DFT results

LC-ωPBE gives TaRuVO6 (P4_2nm) (remark: doubtful) a calculated minimum direct energy gap of 6.601 eV and a maximum site-projected spin moment of 0.935 μB. DD-RSH-CAM predicts that magnesium ditantalate (Imm2) has a calculated minimum direct energy gap of 5.766 eV. Experiment gives MgTa2O6 (P42/mnm) an optical gap of 4.28 eV (at an unstated temperature, from the absorption edge in transmission, on a single crystal). BEEF-vdW predicts that BiIn2LaTe4 (P2/m) (ε_biax = +3.6% in the (001) plane, all other strains zero) has a calculated minimum direct energy gap of 0.904 eV. r²SCAN0 predicts that Al2GaB2N5 (Imm2) (P = 2 GPa) has a calculated minimum direct energy gap of 5.232 eV. DFT-HSE06 gives Cs3TeO4F (P-43m) (-1.5% biaxial strain in the (111) plane) a calculated minimum direct energy gap of 5.066 eV. DFT-HSE06 predicts that KAcSe2 (R-3m) (-2% (0001) biaxial strain) has a calculated minimum direct energy gap of 3.458 eV. HISS+SOC gives RhRb3H6 (Fm-3m) (-2.4% strain along [110], no Poisson relaxation) a calculated minimum direct energy gap of 5.181 eV. DFT-HSE06 gives Lu2HfO5 (C2/c) a calculated minimum direct energy gap of 6.309 eV. DFT-PBEsol predicts that ordered MgTe0.2Se0.8 (Immm) has a calculated minimum direct energy gap of 0.909 eV. r²SCAN+D3(BJ)+SOC predicts that TaTlK2Se4 (I-42m) has a calculated minimum direct energy gap of 2.349 eV. DD-RSH-CAM gives ordered AlP0.875As0.125 (R3m) a calculated minimum direct energy gap of 3.170 eV. DFT-HSE06 predicts that tetragonal palladous oxide (P4_2/mmc) (+3% strain along [001], no Poisson relaxation) has a calculated minimum direct energy gap of 0.819 eV, a strain energy per atom of 12.58 meV per atom and a uniaxial stress σ (positive in tension) of 10.72 GPa. Measurements on unstrained PdO (P42/mmc) find a band gap of 0.8 eV. evGW0@r²SCAN gives Al2GaAs2P (Cm) a calculated minimum direct energy gap of 2.367 eV. DFT-r2SCAN gives caesium tetrafluoroaluminate (P4/mmm) (cell parameters taken from RbAlF4) a calculated minimum direct energy gap of 8.782 eV. r²SCAN+D3(BJ) predicts that AlInN2 (P-4m2) (+3% uniaxial strain along [100], other dimensions held) has a calculated minimum direct energy gap of 1.350 eV. Experimentally, Al0.5In0.5N (alloy, wurtzite, P63mc) has an optical gap of 2.56 eV (film, sputtered on sapphire, degenerate n-type 10^20-10^21 cm-3, Burstein-Moss shifted). DSH predicts that BeZn3Te4 (I-42m) (-1% biaxial strain in the (001) plane) has a calculated minimum direct energy gap of 3.120 eV. AM05 predicts that MgCdZn4Se2Te4 (C222) (+3.6% shear strain between [100] and [010]) has a calculated minimum direct energy gap of 1.038 eV. HISS predicts that galena (lead monosulfide) has a calculated minimum direct energy gap of 0.992 eV. Experimentally, PbS (Fm-3m) has a smallest direct gap of 0.41 eV (rocksalt, 300 K). DFT-r2SCAN predicts that ordered Mg0.2Zn0.8Te (I-4) has a calculated minimum direct energy gap of 2.019 eV. DFT (LDA) gives calcium thioaluminate (I422) (cell parameters taken from SrAl2S4) a calculated minimum direct energy gap of 3.412 eV. Measurements on unstrained CaAl2S4 (Fddd) find a band gap of 4.83 eV (single crystal, 13 K, optical absorption). optB88-vdW gives Ag2SrS2 (P-3m1) a calculated minimum direct energy gap of 0.776 eV. M06-SX gives AlGa5P4As2 (P3m1) (+1% [11-20] uniaxial strain) a calculated minimum direct energy gap of 1.716 eV. DD-r²SCANH gives β-gallium sesquiselenide (Cc) (ε_biax = +1.6% in the (001) plane, all other strains zero) a calculated minimum direct energy gap of 2.390 eV. Measurements on unstrained Ga2Se3 (β, Cc) find a band gap of 1.98 eV (300 K, electrical). DFT-PBEsol gives indium orthovanadate (F-43m) a calculated minimum direct energy gap of 3.792 eV.